Li7BiO6 in R3, on the lattice of Li7NbO6 by DFT (PBEsol) → electron band mass 0.84 m0
NbS5Te3W3 in P3m1, (0001) plane strained biaxially by +1.5% by rev-vdW-DF2 → density of states within about 0.4 eV of the Fermi energy 0.286 states/eV per atom, total energy per atom referenced to zero strain 5.373 meV per atom, ⟨σ_∥⟩ (tension positive) 2.939 GPa
AsAu2Cs4Sb in Amm2 by DFT (PBEsol) → hole conductivity effective mass (directional harmonic mean) 0.926 m0
GeO4Sc2 in R-3m, at 3 GPa by hybrid DFT (HSE06) → calculated lowest direct bandgap 3.214 eV
Ba2CdN2 in I4/mmm, +1% strain along the [110] axis, no transverse cell relaxation by GLLB-SC (remark: doubtful) → electron band mass 0.67 m0
Nb2Os3Sn2 in R3m, -3% strain along the [0001] axis, no transverse cell relaxation by DFT (r2SCAN) (remark: doubtful: the gap is so narrow that the bands may be crossed or inverted) → calculated lowest direct bandgap 0.949 eV
ordered NbAl0.5Ga0.5 in C2/c by DFT (PBEsol) → density of states within about 0.4 eV of the Fermi energy 0.357 states/eV per atom, ΔE vs. P2/c order 1.742 meV per atom
C2H4Sb4 in Cc by r²SCAN+D3(BJ) → E_form 0.2 eV/atom
Ag2O4Zn in Fd-3m by SevenNet-l3i5 (machine-learned potential) → E_form -0.2 eV/atom
A15 Mo3Pt in Pm-3n, at 10 GPa by DFT (PBEsol) → volume per atom 15 Å³ per atom; vs measured: Mo3Pt (Pm-3n) at ambient pressure: volume 15.50 Å³/atom (diffraction)
Mn2B in Fddd, +3% biaxial strain in the (100) plane by WC → density of states within about 0.4 eV of the Fermi energy 1.085 states/eV per atom
Al2CIrNi4Ru in P4/mmm, +3.6% [110] uniaxial strain by PBEsol+DMFT → calculated band gap 0.0 eV